## GaBNP (space group P3m1), Ga_i⁰ center, 36-atom simulation cell, with respect to the elemental phases
DFT-LDA results
remark: doubtful: it includes the strain energy of another functional's geometry
defect formation energy: 6.74 eV

## alpha-TeO2, vanadium-on-tellurium substitution, 1 out of 8
r2SCAN+SOC results
total spin magnetic moment of the cell: 0.998 μ_B
maximum local spin moment: 0.905 μ_B
largest orbital moment magnitude on any atom: 0.003 μ_B

## GdYSc2O6 (space group Pmn21)
HISS results
electron effective mass m*: 1.78 m₀

## MgCd5Te6 (space group P2), In_Cd center (site 3 of 3), 1 out of 10
r2SCAN meta-GGA results
remark: doubtful
total spin magnetic moment of the cell: 0.000 μ_B
maximum local spin moment: 0.000 μ_B

## Heusler ScPt2In, (110) surface plane, d_slab = 6.9 Å
HSE06 hybrid DFT results
vacuum work function: 4.30 eV

## HfZr2 (space group P-62m)
LAK results
DOS within ~0.4 eV of EF: 0.865 states/eV per atom

## MgBeHg6S8 (space group F-43m)
HSE12 results
hole effective mass mh* harmonically averaged over directions: 0.396 m₀

## pyrochlore Gd2Sn2O7, Ge_Sn center, 1 out of 8
DD-RSH-CAM results
computed max. energy gap near EF: 5.602 eV
computed occupied-unoccupied gap: 5.602 eV
total spin magnetic moment of the cell: 56 μ_B
maximum local spin moment: 6.980 μ_B
experiment: undoped Gd2Sn2O7 (Fd-3m): band gap 4.9 eV (experimental value quoted from Pei et al.)

## Co4Ni5 (space group I4/mmm), (100) surface plane, d_slab = 7.4 Å
r2SCAN+SOC results
vacuum work function: 4.49 eV

## Ti6NbBi (space group Amm2)
TM results
DOS within ~0.4 eV of EF: 1.228 states/eV per atom

## Li2PdBr6 (space group P-31m), neutral H interstitial, 27-atom cell
r2SCAN+D3(BJ) results
maximum atomic displacement in the host lattice: 0.509 Å

## CaFeO3 (space group Pnma)
r2SCAN meta-GGA results
DOS within ~0.4 eV of EF: 0.174 states/eV per atom
spin polarization near the Fermi level: 6.80 %
maximum local spin moment: 3.265 μ_B
experiment: ordered moment 3.5 μB (for Fe, the larger of two Fe moments, in a spiral model, at 15 K, by neutron diffraction, on a powder)

## GaAl6P3As4 (space group P-1), V_P⁰ center (site 2 of 2), 28-atom host supercell
OFR2 results
DOS within ~0.4 eV of EF: 0.212 states/eV per atom

## YLu3Sc4In4O2 (space group Amm2)
SevenNet-0 (machine-learned potential) results
formation energy from the elements: -1.19 eV per atom

## RuNbO4 (space group I41md)
HISS results
remark: doubtful
computed VBM–CBM gap: 2.56 eV

## In2Sn5 (space group Immm)
DFT (PBEsol) results
lattice parameter along the a axis: 3.357 Å
b lattice parameter: 4.600 Å
c-axis lattice parameter: 24.25 Å
density: 7.303 g cm⁻³
nearest-neighbor distance averaged over all atoms: 3.164 Å
smallest interatomic separation: 3.082 Å

## TlMo2O2Cl7 (space group P-1), V_O⁰ center (site 1 of 2), 24-atom host supercell
TM results
remark: doubtful: the moment doesn't fit the electron count, so bands are partly filled on this k-mesh
total spin magnetic moment of the cell: 4.924 μ_B
maximum local spin moment: 2.277 μ_B

## LiNbWO6 (space group P-421m), Nb_W⁰ center, 36-atom simulation cell, with respect to the elemental phases
DFT-LDA results
remark: doubtful: it includes the strain energy of another functional's geometry
defect formation energy: 0.61 eV

## Hf4V3Fe3W2 (space group R-3m)
r2SCAN meta-GGA results
computed VBM–CBM gap: 0.00 eV

## ReB2-type RuB2 (space group P63/mmc), (11-20) surface plane, d_slab = 8.7 Å
DFT-LDA results
vacuum work function: 5.47 eV

## Hf3Rh2In3 (space group P31m), Hf_Rh⁰ center, 48-atom host supercell
HISS results
DOS within ~0.4 eV of EF: 0.374 states/eV per atom

## orthorhombic CuGeO3, Mg_Cu center, Mg doping level: 12.5%
PBEsol+SOC results
remark: not the ground state
total spin magnetic moment of the cell: 4.912 μ_B
maximum local spin moment: 0.564 μ_B
largest orbital moment magnitude on any atom: 0.035 μ_B

## Mg4IrCu3 (space group P4/mmm), V_Cu⁰ center (site 1 of 3), 32-atom host supercell
r2SCAN meta-GGA results
mean radial displacement of the defect's first coordination shell (positive outward): -0.044 Å
maximum atomic displacement in the host lattice: 0.084 Å

## Hf3RhCo2 (space group P4/mmm), (101) surface plane, d_slab = 11.9 Å
r2SCAN meta-GGA results
DOS within ~0.2 eV of EF: 0.492 states/eV per atom
spin polarization near the Fermi level: 40.77 %
maximum local spin moment: 1.523 μ_B

## MgV2Ir3 (space group P4/mmm), (110) surface plane, d_slab = 9.9 Å
HSE06 hybrid DFT results
computed VBM–CBM gap: 0.00 eV

## Ir2Co3Ag (space group P3m1)
SevenNet-0 (machine-learned potential) results
Hill shear modulus: 59.78 GPa
Young's modulus (Voigt–Reuss–Hill average): 164.3 GPa
elastic stiffness constant C11: 320.4 GPa
elastic stiffness constant C12: 197.4 GPa
elastic stiffness constant C13: 139.4 GPa
elastic stiffness constant C33: 365.3 GPa

## AgAuAl2 (space group P-1)
DFT (PBEsol) results
computed VBM–CBM gap: 0.00 eV

## CdSnO3 (space group P21/m), (010) surface plane, d_slab = 6.5 Å
HSE06 hybrid DFT results
valence band maximum below the vacuum level: 7.11 eV

## Ag2HgGeSSe3 (space group Cm), (010) surface plane, d_slab = 4.1 Å
r2SCAN meta-GGA results
electron affinity: 3.88 eV

## Ag2Ga2Se3Po (space group C2), V_Po⁰ center, 32-atom host supercell
HSE06 hybrid DFT results
computed max. energy gap near EF: 1.444 eV
computed occupied-unoccupied gap: 1.444 eV

## W4Mo3 (space group C2/m)
EAM (force field) results
remark: without LO-TO splitting
maximum zone-center phonon frequency (no LO-TO splitting): 261 cm⁻¹

## antifluorite Na2Se, As_Se center, 1 out of 8
DFT (PBEsol) results
total spin magnetic moment of the cell: 1 μ_B
maximum local spin moment: 0.317 μ_B